formula  symmetry  theory  remark  cell volume per atom [Å³/atom]  observed
Bi₂Cs₃I₆Cl₃  P3̄m1, #164  RPBE  it relaxed far from the starting structure  53  -
thio-LISICON Li₄GeS₄  -  AM05  -  19  volume = 18.59 Å³/atom (diffraction)
Aurivillius-phase strontium bismuth niobium oxide  Cmc2₁, #36  PBE  -  14  volume = 13.53 Å³/atom (diffraction)
Be  P63/mmc  r2SCAN  -  8  volume = 8.11 Å³/atom (diffraction)